First-principles data

crystal  space group  case  functional  remark  result  experimental value
La2Ge2Se  R-3m, No. 166  -  HSE12  -  volume 25.8 Å³ per atom  -
CsKCdO2  C2/m, No. 12  -  r2SCAN+D3(BJ)-ATM  doubtful: it includes the strain energy of another functional's geometry  energy of formation -1.25 eV per atom  -
YAl2Ga2N5  R3m, No. 160  -  r2SCAN  -  volume 12.2 Å³ per atom  -
KRbLi2Te2  P4mm  -  rev-vdW-DF2  -  volume 30.8 Å³ per atom  -
CoCuAl2  P4/mmm  -  HSE06  -  density of states within about 0.2 eV of the Fermi level 0.299 states/eV per atom; mean Fermi velocity 7.616 10⁵ m/s  -
LaScSe2  R-3m, No. 166  -  r2SCAN  -  resistivity times mean free path, ρλ (in the basal plane) 14.93 10⁻¹⁶ Ω m²; resistivity times mean free path, ρλ (along c) 12.33 10⁻¹⁶ Ω m²  -
CuGeNO  Pmmn  -  r2SCANh+SOC  -  volume 10.2 Å³ per atom  -
alpha-mercury sulfide  -  shear strain of +1.5% between the [0001] and [1-100] directions  rVV10  -  lowest optical phonon at the zone centre (negative if imaginary) 35.17 cm⁻¹  -
body-centered cubic niobium  -  -  vdW-DF-cx  -  volume 17.6 Å³ per atom  volume 18.07 Å³/atom (diffraction)
1T-zirconium ditelluride  P-3m1, No. 164  -  r2SCAN+D3(BJ)  -  lattice constant a 3.986 Å; lattice constant c 6.708 Å; density 6.233 g/cm³; mean distance to the nearest neighbour 2.902 Å; shortest distance from Te to its first shell of neighbours 2.902 Å; longest distance from Te to its first shell of neighbours 2.902 Å  a = 3.94 Å (CdI2 type), density 6.38 g/cm³
Sb2SSeTe  P21/m, No. 11  +3% biaxial (010) strain at constant perpendicular cell length  rVV10  doubtful: the gap is so narrow that the bands may be crossed or inverted  theoretical band gap 0.12 eV  -
HfV3C4  Pmm2, No. 25  -  HSE06  -  volume 12.1 Å³ per atom  -